Simulation summary

| formula | space group | system | theory | remark | result | expt. |
|---|---|---|---|---|---|---|
| orthorhombic Pd5CuIn2 intermetallic | Pbam, #55 | neutral point defect Va_Pd (site 3 of 3), 32-atom cell | r2SCAN meta-GGA | - | N(E) within ~0.4 eV of EF 0.337 states/eV per atom | - |
| triclinic In2SiS2Se | P-1, #2 | nanosheet, 1 layer | DFT-LDA | doubtful: it includes the strain energy of another functional's geometry | formation energy per atom -0.40 eV/atom | - |
| B-Ta2O5 | C2/c, #15 | point defect Cd_Ta, 1 in 8 | HSE06 hybrid DFT | - | a 12.95 Å; b lattice parameter 4.946 Å; lattice parameter c 5.590 Å; avg. dopant–NN distance (6 neighbors) 2.263 Å; change in average atomic volume 3.365 % | - |
| triclinic Mg2Zn3S3O2 | P1, #1 | - | SCAN+rVV10 | - | formation energy per atom -1.60 eV/atom | - |
| monoclinic cobalt indium oxide Co3In2O8 | C2/m, #12 | - | PET-OMat-S (machine-learned potential) | without LO-TO splitting | highest phonon wavenumber at q = 0 (without LO–TO splitting) 641 cm^-1 | - |
| A15 V3Si | Pm-3n | Cr substituting for V, 16.7% Cr | r²SCAN+rVV10 | - | N(E) within ~0.4 eV of EF 1.048 states/eV per atom | - |
| pilsenite (Bi4Te3) | R-3m, #166 | - | DFT (PBEsol) | - | calculated electronic band gap 0.00 eV | - |
| trigonal RhZn15 intermetallic | P312, #149 | neutral point defect B_i, 48-atom cell | r2SCAN meta-GGA | - | N(E) within ~0.4 eV of EF 0.207 states/eV per atom | - |
| tetragonal indium aluminum antimonide In3Al2Sb5 | I-4m2, #119 | - | r2SCAN meta-GGA | - | a 4.527 Å; lattice parameter c 32.01 Å | - |
| hexagonal strontium copper germanide SrCuGe | P-6m2, #187 | (11-20) slab, 8.3 Å film | HSE06 hybrid DFT | doubtful: it includes the strain energy of another functional's geometry | E_surf 0.93 J m-2 | - |
| orthorhombic Cs2LiPO4 | Cmc2_1, #36 | point defect Mg_Li, 1 in 4 | HSE06 hybrid DFT | - | calculated largest Eg near the Fermi energy 4.271 eV; calculated occupied-unoccupied gap 0.960 eV; net spin magnetic moment per cell 1 μB; largest atomic spin magnetic moment 0.041 μB | - |
| HfBiTe | R-3m | sheet, 1 layer | rev-vdW-DF2 | doubtful | WF 4.76 eV | - |
| triclinic In4Al3P2As5 | P1, #1 | point defect Sn_As (site 2 of 5), 1 in 10 | DFT (PBEsol) | doubtful | substitution energy E_sub 1.50 eV | - |
| triclinic yttrium rhodium silicide Y3RhSi3 | P-1, #2 | neutral point defect Va_Si (next to 3 Rh, 1 Si and 5 Y), 28-atom cell | BEEF-vdW | - | N(E) within ~0.4 eV of EF 0.615 states/eV per atom | - |
| orthorhombic Cd5S3SeTe | Imm2, #44 | - | Stillinger-Weber (force field) | - | min. optical phonon freq. at Γ (imag. as negative) 54.12 cm^-1 | - |
| Ti4RuPd | P4/mmm | (110) surface, 8.6 Å film | r2SCAN meta-GGA | - | WF 4.18 eV | - |
| monoclinic indium gallium nitride InGaN2 | Cc, #9 | neutral point defect In_Ga (site 1 of 2), 32-atom cell | WC | - | calculated largest Eg near the Fermi energy 0.543 eV; calculated occupied-unoccupied gap 0.543 eV | In0.5Ga0.5N (alloy, wurtzite, P63mc): band gap = 1.75 eV (film, 295 K, optical absorption) |
| rhombohedral YAgOSe | R-3m, #166 | (11-20) slab, 3.9 Å film | DFT (PBEsol) | - | E_surf 0.59 J m-2 | - |
| monoclinic strontium molybdenum oxide Sr3MoO6 | P2_1/c, #14 | - | HSE06 hybrid DFT | - | calculated largest Eg near the Fermi energy 3.779 eV; calculated occupied-unoccupied gap 3.779 eV | - |
| cubic cesium molybdenum bromide Cs2MoBr6 | Fm-3m, #225 | neutral point defect Va_Cs, 36-atom cell, from the pure elements | DFT (PBEsol) | - | energy of formation 3.84 eV | - |
| InAl4P4Sb | R3m | neutral P-on-In antisite, 40-atom cell, from the pure elements | HSE06 hybrid DFT | doubtful: it includes the strain energy of another functional's geometry | energy of formation 2.42 eV | - |
| tetragonal TaWIr6 intermetallic | P4/mmm, #123 | neutral point defect Ta_Ir (site 1 of 2), 32-atom cell, from the pure elements | HSE06 hybrid DFT | doubtful: it includes the strain energy of another functional's geometry | energy of formation 0.26 eV | - |
| monoclinic W2NiIr3Co2 intermetallic | Pm, #6 | - | MACE-MPA-0 (machine-learned potential) | - | Hill-averaged shear modulus GH 157.1 GPa; VRH Young's modulus 407.1 GPa; maximum zone-centre phonon frequency ω_max of the modelled cell 223.3 cm^-1; energy of mixing ΔE_mix (reference states: WIr2Co and WNi2Co, both in space group Ama2) 8.290 meV/atom; isotropic Poisson ratio (VRH) 0.295; polycrystalline longitudinal sound velocity 5.577 km/s | - |
| rhombohedral zinc tin fluoride ZnSnF6 | R-3, #148 | (10-10) slab, 7.6 Å film | BEEF-vdW | - | IP 8.87 eV | - |
| PtSeTe | P3m1 | neutral Se-on-Pt antisite (site 2 of 5), 45-atom cell | optB88-vdW | - | N(E) within ~0.4 eV of EF 0.341 states/eV per atom | - |
| GaTaO4 | Pnc2 | (010) surface, 11.6 Å film | r2SCAN meta-GGA | - | calculated direct band gap 3.806 eV | - |
| Pt2NiSi4 | R-3m | (11-20) surface, 5.7 Å film | r2SCAN meta-GGA | - | N(E) within ~0.2 eV of EF 0.390 states/eV per atom | - |
| rhombohedral tantalum vanadium carbide Ta5V2C7 | R-3m, #166 | - | PBEsol+DMFT | - | maximum long-time d-shell magnetic moment in the paramagnetic phase 0.217 μB; highest instantaneous on-site magnetic moment of the d electrons 1.787 μB | - |
| tetragonal scandium rhodium silicide ScRh2Si | I4/mmm, #139 | neutral point defect Rh_Si, 32-atom cell | HSE06 hybrid DFT | - | N(E) within ~0.4 eV of EF 0.211 states/eV per atom | - |
| tetragonal Co5NiIn2 intermetallic | I4/mmm, #139 | - | HSE06 hybrid DFT | doubtful: it includes the strain energy of another functional's geometry | energy of mixing ΔE_mix (reference states: Ni3In and Co3In, both in space group Pm-3m) 29.09 meV/atom | - |
| trigonal HfZr3STe7 | P3m1, #156 | point defect Y_Hf, 1 in 4 | HSE06+D3(BJ) | - | N(E) within ~0.4 eV of EF 0.157 states/eV per atom | - |
| tetragonal Co5GaAl4 intermetallic | P4/mmm, #123 | (110) slab, 4.0 Å film | DFT (PBEsol) | doubtful | N(E) within ~0.2 eV of EF 1.466 states/eV per atom; spin polarisation of the electronic states near the Fermi level -59.98 % | - |